{"compound": "monoclinic WV2SnS8", "space_group": "P2/m", "method": "rVV10", "DOS near EF (about ±0.4 eV) [states/eV per atom]": 0.642, "spin polarization near the Fermi level [%]": 34.76, "modulus of rigidity (Hill average) [GPa]": 25.65, "Hill-averaged Young's modulus [GPa]": 63.84, "maximum site-projected spin moment [Bohr magnetons]": 1.173, "Poisson's ratio (Hill)": 0.245}
{"compound": "trigonal Hf2TaS2Se4", "space_group": "P3m1", "system": "+1.6% strain applied along the [0001] axis", "method": "LAK", "DOS near EF (about ±0.2 eV) [states/eV per atom]": 0.290}
{"compound": "Ta11Cr", "space_group": "Cmmm", "system": "+1.6% biaxial strain in the (100) plane", "method": "DFT-PBEsol", "volume per atom [A^3/atom]": 17}
{"compound": "chalcopyrite AgAlSe2", "space_group": "I-42d", "system": "biaxially strained by +0.5% in the (001) plane", "method": "hybrid DFT (HSE06)", "perpendicular strain ε⊥ along the (001) normal [%]": -0.714}
{"compound": "3R-InSe", "system": "biaxially strained by +1.2% in the (10-10) plane", "measured": "unstrained InSe (rhombohedral, R3m): smallest direct gap = 1.35 eV", "method": "GW (G₀W₀@r2SCAN)", "calculated min. direct gap [eV]": 1.439}
{"compound": "monoclinic Ni3Si4", "space_group": "C2/m", "method": "RPA@r2SCAN", "E_f [eV atom⁻¹]": -0.3}
{"compound": "Ba6SnO8", "space_group": "Fm-3m", "system": "-3% biaxial strain in the (001) plane", "method": "rigid-ion Morse (force field)", "strain energy per atom [meV atom⁻¹]": 17.36, "half-trace of the in-plane stress tensor (compression negative) [GPa]": -4.752}
{"compound": "LaPtInO6", "space_group": "P312", "method": "DFT (r2SCAN)", "DOS near EF (about ±0.2 eV) [states/eV per atom]": 0.811}
{"compound": "hexagonal ordered GaTe0.5Se0.5", "space_group": "P6_3mc", "measured": "GaTe0.5Se0.5 (alloy, monoclinic, C2/m): band gap = 1.8 eV (nanostructure, photoluminescence)", "method": "mTASK", "calculated band gap Eg [eV]": 1.8}
{"compound": "monoclinic C5H3BrOS", "space_group": "P2_1/c", "method": "r2SCAN+D3(BJ)", "E_f [eV atom⁻¹]": -0.1}
{"compound": "tetragonal ordered InSb0.5As0.5", "space_group": "P-4m2", "method": "revTPSS", "remark": "doubtful: it includes the strain energy of another functional's geometry", "E_f [eV atom⁻¹]": -0.1}
{"compound": "cubic Sr2ZrTaO6", "space_group": "Fm-3m", "method": "hybrid DFT (HSE06)", "E_f [eV atom⁻¹]": -3.1}